Simulation summary

crystal & space group & system & functional & result & experimental value \\
\hline
I$_{3}$RbTi & Pnma & - & r²SCAN+U & density 4.17 g/cm³; energy above competing phases 8 meV/atom & - \\
Mn$_{2}$O$_{3}$ & R3 & - & r²SCAN+U & volume 10.0 Å³ per atom & Mn2O3 (Ia-3): volume 10.43 Å³/atom (diffraction) \\
CoF$_{6}$KMn & I$\bar{4}$m2 & - & r²SCAN+U & volume 14.0 Å³ per atom & - \\
rhombohedral HgO$_{3}$Ti & R3c & - & DFT-LDA & density 8.92 g/cm³ & - \\
Cl$_{4}$Zr & P2/c & - & r²SCAN+D4 & volume 28.3 Å³ per atom & volume 27.82 Å³/atom (diffraction) \\
Ca$_{3}$H$_{2}$Sn & Cmcm & - & r²SCAN+rVV10 & net moment 0.00 μB per atom & - \\
Li2SiF6 & R3 & - & r²SCAN & density 2.89 g/cm³; energy above competing phases 32 meV/atom; cohesive energy 4.81 eV/atom & Li2SiF6 (hexagonal, P321): density 2.8 g/cm³ \\
ZnW2O6 & P21/c & no spin & r²SCAN & calculated band gap 0.00 eV & - \\